DFT results

## ZrS (space group F-43m, #216)
MS0 results
average volume per atom: 23.7 Å3/atom
measured: ZrS (P4/nmm): volume 19.88 Å³/atom (diffraction)

## Co3Ni (space group P-6m2, #187), under 4 GPa
SevenNet-0 (machine-learned potential) results
average volume per atom: 10.5 Å3/atom

## C20H14F4O4 (space group P-1)
HSE06+D3(BJ) results
remark: without LO-TO splitting
maximum zone-center phonon frequency (no LO-TO splitting): 3261 cm⁻¹

## Ti3Ni3PtAs4 (space group Cm, #8)
mBJ results
calculated minimum vertical band gap: 0.872 eV

## Lu6Se5 (space group C2/m)
DFT-PBEsol results
bulk modulus K: 84 GPa

## MgPt5Sn (space group P4/mmm, #123)
LAK results
average volume per atom: 17.7 Å3/atom

## CdGaAlSe2TeS (space group P1, #1), at the lattice parameters of MgGaAlSe2TeS
evGW@r²SCAN results
calculated minimum vertical band gap: 2.870 eV

## Ti2GeSiO8 (space group I-4, #82)
SevenNet-0 (machine-learned potential) results
remark: without LO-TO splitting
maximum zone-center phonon frequency (no LO-TO splitting): 834 cm⁻¹

## KAlSe2 (space group I4/mcm, #140), (001) biaxial strain, ε = +2.4%
MACE-MPA-0 (machine-learned potential) results
average volume per atom: 28.3 Å3/atom

## Rb5CuBiP (space group R3m, #160)
SevenNet-l3i5 (machine-learned potential) results
remark: without LO-TO splitting
maximum zone-center phonon frequency (no LO-TO splitting): 298 cm⁻¹

## PdIn2F5 (space group P4/mmm)
PBEsol+DMFT results
max. long-lived d moment (PM state): 1.661 μB
instantaneous d-shell moment (maximum over sites): 1.742 μB

## Fe4PtMn3 (space group C2/m, #12), at the lattice parameters of Fe4PtPd3
DFT-PBEsol results
remark: doubtful: the run may have ended in a false, metastable or unconverged electronic or spin state
DOS near EF (about ±0.2 eV): 1.588 states/eV per atom
degree of spin polarisation around EF: -6.33 %
largest on-site spin moment: 3.071 μB

## W7Ni (space group I4/mmm), on the lattice of Ta7Ni
DFT-r2SCAN results
remark: doubtful: the average over energy may be far from the value at the Fermi level itself, and can even change the other way
DOS near EF (about ±0.2 eV): 0.783 states/eV per atom

## Rb2InGaAs2O (space group Cm, #8), under 4 GPa
PET-OMAD-S+D3(BJ) (machine-learned potential) results
average volume per atom: 21.9 Å3/atom

## NbO (space group P-6m2)
DFT-PBEsol results
calculated Eg: 0.00 eV
measured: NbO (Pm-3m): band gap 0 eV (a metal, no gap)

## BaVS3 (space group Pm-3m, #221)
PBEsol+DMFT results
max. long-lived d moment (PM state): 0.469 μB
instantaneous d-shell moment (maximum over sites): 1.857 μB
quasiparticle mass enhancement 1/Z: 1.382

## Sn3NbS3Se5 (space group P3m1, #156)
MS2 results
DOS near EF (about ±0.4 eV): 0.200 states/eV per atom

## CrW3C2N2 (space group P-6m2, #187)
DFT-HSE06 results
calculated Eg: 0.00 eV

## A15 Cr3Pt
DFT-r2SCAN results
average volume per atom: 12.4 Å3/atom
measured: volume 13.08 Å³/atom (diffraction)

## KRbCd2Ir2Cl12 (space group C2)
DFT-PBEsol results
average volume per atom: 28.5 Å3/atom

## beta-O (space group R-3m, #166), (0001) biaxial strain, ε = +1%
HSE06+D3 results
electron effective mass m*: 2.66 m_0

## cubic TiS2 (space group Fd-3m)
MN15 results
calculated minimum vertical band gap: 1.680 eV

## Cs2CdZnF6 (space group P4/mmm, #123), P4/mmm-type order, 67% pairs of dissimilar atoms
RS-DDH results
calculated Eg: 7.43 eV

## AgZnGaS3 (space group Cm, #8), (001) biaxial strain, ε = +1%
mBJ results
electron effective mass m*: 0.28 m_0